PBEsol predicts that MgGeN₂ (magnesium germanium nitride) (R3m) has a K0 of 139 GPa.

MACE-MPA-0+D3(BJ) (machine-learned potential) predicts that TiSnZr₂O₈ (I4̄2m) (remark: doubtful: the cell is unstable against strain in DFT) has an elastic constant C11 of 389.5 GPa, an elastic constant C12 of 134.6 GPa, an elastic constant C13 of 110.3 GPa, an elastic constant C33 of 271.5 GPa and an elastic constant C44 of 10.15 GPa.

PET-OMAD-S (machine-learned potential) predicts that Ge₂C (P3̄m1) has a heat of formation of 1.2 eV per atom.

HSE06@PBE predicts that rutile germania (P4₂/mnm) ([110], [001] shear strain component = +1.12%) has a calculated energy gap of 3.4 eV. Experimentally, unstrained GeO2 (rutile, P42/mnm) has a band gap of 4.68 eV.

PBE gives Ga₃PAs₂ (I4̄m2) a reciprocal of the direction-averaged inverse hole effective mass of 0.099 m₀, an arithmetic mean of the Voigt and Reuss shear moduli of 43.95 GPa, a VRH Young's modulus of 107.8 GPa, an elastic constant C11 of 131.7 GPa and an elastic constant C12 of 20.66 GPa.

MACE-MPA-0 (machine-learned potential) gives CuInO (Cmme) a mean atomic volume of 18 A^3/atom.

r2SCAN gives Cu₃InO₂ (R3̄m) (remark: without LO-TO splitting) a highest optical phonon frequency at Γ of 621 cm-1.

r2SCAN gives SnTiSi₂O₈ (Imm2) (remark: doubtful: it includes the strain energy of another functional's geometry) an energy relative to the Immm ordering of -0.077 meV/atom.

r2SCAN predicts that a sheet of BiSbSe3 (remark: doubtful) has an ionisation energy of 5.8 eV.

HSE06+D3(BJ)-ATM predicts that ZnIn₂S₄ (ZIS) (P6₃mc) has a calculated energy gap of 1.1 eV. In the lab, it shows a band gap of 2.29 eV (hexagonal layered, powder, UV-Vis diffuse reflectance).

LDA gives MnO (manganese monoxide) (I4̄m2) a mean atomic volume of 11 A^3/atom. As measured, MnO (Fm-3m) has a volume of 10.97 Å³/atom (diffraction).

GW (G₀W₀@PBE) gives Ga₄TeSeS₂ (P3m1) a calculated energy gap of 1.2 eV.

optB86b-vdW gives Cd6SSe3Te2 (C2/m) an electronic density of states near the Fermi level (within about 0.4 eV) of 0.292 states/eV per atom.

PBE predicts that Ti₂HfZrO₈ (P1̄) (ε_biax = +2% in the (001) plane) has a distance from Ti to its farthest first-shell neighbor of 2.084 Å and a lattice strain perpendicular to the (001) planes of -1.412 %.

Stillinger-Weber (force field) predicts that ordered HgSe₀.₂₅Te₀.₇₅ (P3m1) has an elastic constant C44 of 13.72 GPa, a Voigt-Reuss-Hill Poisson ratio ν_VRH of 0.346, an aggregate compressional wave velocity VP of 2.820 km s⁻¹, a vt (polycrystal) of 1.369 km s⁻¹ and a θD^el of 143.8 K.

EAM (force field) gives Cu₃Co (P6̄m2) an elastic constant C44 of 37.35 GPa, a Voigt-Reuss-Hill Poisson ratio ν_VRH of 0.334, an aggregate compressional wave velocity VP of 4.818 km s⁻¹, a vt (polycrystal) of 2.407 km s⁻¹ and a θD^el of 353.7 K.